Simulation summary

Q: What does DFT (PBE) give for BiPbAu₂Ca₄ (space group R-3m, #166) (remark: doubtful)?
A: The electronic density of states near the Fermi level (within about 0.2 eV) is 0.338 states/eV per atom.

Task: estimate the DFT (PBE) result for Ga₄Rh₆YLa (space group P6/mmm, #191) (remark: doubtful).
Answer: electronic density of states near the Fermi level (within about 0.4 eV) 0.537 states/eV per atom

Task: estimate the r2SCAN meta-GGA result for In₂Cu₃Ni₃ (space group R3m, #160) (at 3 GPa).
Answer: calculated bandgap energy 0.00 eV

Q: What does DFT-LDA give for SrCa2F6 (space group I4/mmm) (-2% biaxial strain in the (001) plane)?
A: The direction-averaged hole mass mh (harmonic mean) is 1.843 mₑ, the strain energy is 6.374 meV per atom and the half-trace of the in-plane stress tensor (compression negative) is -3.899 GPa.

Task: estimate the PET-OMat-S (machine-learned potential) result for PdPtSi₂ (space group P4/mmm, #123).
Answer: Hill shear modulus 6.71 GPa, polycrystalline Young's modulus (Hill) 19.88 GPa, polycrystalline Poisson's ratio ν (Hill average) 0.481, aggregate compressional wave velocity VP 4.189 km/s, shear sound speed (polycrystalline) 0.807 km/s and Debye temperature from elastic constants 112.9 K

Q: What does PET-OMat-S (machine-learned potential) give for VTaO₄ (space group Pmmm, #47)?
A: The volume is 11.6 Å³ per atom.

Q: What does DFT (PBE) give for ordered In₁.₅Ga₀.₅O₃ (space group R3, #146) (+1.2% uniaxial strain along [0001])?
A: The volume is 12.4 Å³ per atom.

Q: What does rVV10 give for Mo₂WTaSe₈ (space group P-6m2, #187) (remark: doubtful: it includes the strain energy of another functional's geometry)?
A: The formation energy is -0.56 eV/atom.

Q: What does HSE06@PBE give for CdS (space group P6₃mc, #186) (+1.5% biaxial strain in the (10-10) plane, other dimensions held)?
A: The calculated lowest direct bandgap is 1.940 eV.
Measurements on unstrained CdS (sphalerite, F-43m) find a band gap of 2.42 eV (298 K).

Q: What does DFT-LDA give for Ru₂P (space group Fm-3m, #225)?
A: The elastic stiffness c44 is 32.08 GPa, the polycrystalline Poisson's ratio ν (Hill average) is 0.397, the aggregate compressional wave velocity VP is 6.208 km/s, the shear sound speed (polycrystalline) is 2.564 km/s and the Debye temperature from elastic constants is 361.7 K.

Q: What does r2SCAN meta-GGA give for BiTi (space group P6₃/mmc, #194)?
A: The electronic density of states near the Fermi level (within about 0.2 eV) is 0.902 states/eV per atom and the average vF is 2.335 10⁵ m/s.

Q: What does r2SCAN meta-GGA give for Ni (space group P6₃/mmc, #194) (spins ferromagnetic)?
A: The magnetic moment is 0.70 μB/atom.
As measured, Ni (Fm-3m) has a saturation moment per atom of 0.616 μB.